Simulation summary

At the DFT (PBEsol) level, orthorhombic Hg5S2Se2Te (Imm2, no. 44) ([010]–[100] shear strain: +3%) shows a strain energy per atom of 0.601 meV per atom and a tangential stress of 0.229 GPa. At the DFT (PBE) level, trigonal Sn6Cu2Pd3Co (P-3m1, no. 164) (-2% uniaxial deformation along [0001]) (remark: doubtful: the average over energy may be far from the value at the Fermi level itself, and can even change the other way) shows an electronic DOS in a window of about ±0.4 eV centered on the Fermi energy of 0.498 states/eV per atom. According to DFT (PBEsol), LiBa3N (P63/mmc) has an electronic DOS in a window of about ±0.2 eV centered on the Fermi energy of 0.771 states/eV per atom. According to DFT (PBEsol), cubic Rb2SiF6 (+1% uniaxial deformation along [001]) has a strain energy per atom of 0.236 meV per atom and a uniaxial normal stress (compression negative) of 0.238 GPa. According to AM05, trigonal Al2ScIn3N6 (P31m, no. 157) (-0.8% uniaxial deformation along [11-20]) has a calculated energy gap of 1.2 eV. According to PBE+D3(BJ), orthorhombic ordered Sb2S1.5Se1.5 (Pmc21, no. 26) (+1.2% uniaxial deformation along [001]) has a longest S bond length in the first coordination shell of 2.681 angstrom and a mean strain normal to the load axis of -0.218 %. According to revTPSS, trigonal GaInNAs (P3m1, no. 156) (+1.2% uniaxial deformation along [1-100]) (remark: doubtful: it includes the strain energy of another functional's geometry) has a strain energy per atom of 0.724 meV per atom. At the MACE-MPA-0 (machine-learned potential) level, rhombohedral TiMnO3 (R3c, no. 161) shows a volume per atom of 11 Å³ per atom. As measured, TiMnO3 (R-3) has a volume of 10.89 Å³/atom (diffraction). According to DFT-LDA, β-quartz SiO2 (under biaxial strain of +1% in the (11-20) plane) has a volume per atom of 14 Å³ per atom. In the lab, unstrained SiO2 (P6222) shows a volume of 13.23 Å³/atom (diffraction). According to BLYP, Heusler Zn2AgAu (under biaxial strain of +0.8% in the (001) plane) has a volume per atom of 17 Å³ per atom. As measured, unstrained Zn2AgAu (Fm-3m) has a volume of 15.60 Å³/atom (diffraction). At the MACE-MPA-0 (machine-learned potential) level, orthorhombic Ti5NbHf2Si8 (Pmm2, no. 25) (under biaxial strain of +2.4% in the (010) plane) shows a volume per atom of 16 Å³ per atom. According to PBE+D3(BJ), trigonal ReMo2S6 (P3m1, no. 156) (1 GPa) has a unit-cell parameter a of 3.142 angstrom, a unit cell dimension c of 17.67 angstrom, a crystallographic density Dx of 6.272 g/cm³, a mean nearest-neighbour distance of 2.395 angstrom, a smallest first-neighbour distance of rhenium of 2.387 angstrom and a longest Re bond length in the first coordination shell of 2.401 angstrom.